Calculated properties

crystal & symmetry & system & method & remark & result & experiment \\
\hline
KNaSe & F$\bar{4}$3m, No. 216 & - & PBEsol+D3(BJ) & - & mixing energy relative to Na$_2$Se and K$_2$Se in the Fm$\bar{3}$m structure 49.15 meV/atom & - \\
RbVOCl$_4$ & C2, No. 5 & - & DFT (r2SCAN) & - & compression modulus 11 GPa & - \\
Mg3CdZn2Se6 & P1 & - & DFT (r2SCAN) & - & ρ$_{calc}$ 4.295 g/cc; mean distance to the closest neighbouring atom 2.503 Å; a-axis length 7.178 Å; unit-cell parameter b 7.199 Å; c lattice constant 7.215 Å; average distance from Mg to its 4 nearest neighbors 2.571 Å & - \\
Ga$_4$AlPSb$_4$ & R3m, No. 160 & - & mBEEF & - & density of states N(E) averaged over approximately E$_F$ ± 0.2 eV 0.033 states/eV per atom & - \\
Cs2LiSb & F-43m & - & DFT (PBEsol) & doubtful: the cell is unstable against strain in DFT & second-order elastic constant C$_{11}$ 28.00 GPa; second-order elastic constant C$_{12}$ 11.15 GPa; second-order elastic constant C$_{44}$ -17.31 GPa & - \\
CeNI & P4/nmm, No. 129 & - & DFT (PBEsol) & - & hole conductivity effective mass (directional harmonic mean) 0.624 m₀ & - \\
TiTa$_2$AlC$_2$ & P6$_3$/mmc, No. 194 & - & LAK & - & enthalpy of formation -0.75 eV per atom & - \\
SrRuRhAs$_2$ & I$\bar{4}$m2, No. 119 & - & DFT (PBEsol) & - & compression modulus 88 GPa & - \\
CuInS2 & R3m & - & DFT (PBEsol) & - & enthalpy of formation -0.46 eV per atom & CuInS2 (I-42d): formation enthalpy -222 kJ/mol (give or take 0.034, from 902 to 1,110 K, by Knudsen-cell mass spectrometry) \\
Mg$_2$BN$_2$Cl & C2/c, No. 15 & - & optB88-vdW & - & cell volume per atom 15.2 Å3/atom & Mg2BN2Cl (Pbca): volume 14.26 Å³/atom (diffraction) \\
ordered Sc$_{0.75}$Ga$_{0.25}$N & Cmmm, No. 65 & on the lattice of Sc3InN4 & DFT (r2SCAN) & - & mean distance to the closest neighbouring atom 2.245 Å; average distance from the Ga site to its 6 nearest neighbors 2.257 Å & - \\
ordered Mg$_{0.5}$Zn$_{0.5}$O & P4/nmm, No. 129 & at 4.5 GPa & HLE17 & - & computed lowest direct band-gap energy E$_{dir}$ 3.935 eV & Mg0.5Zn0.5O (alloy, P63mc): band gap 4.5 eV (film) \\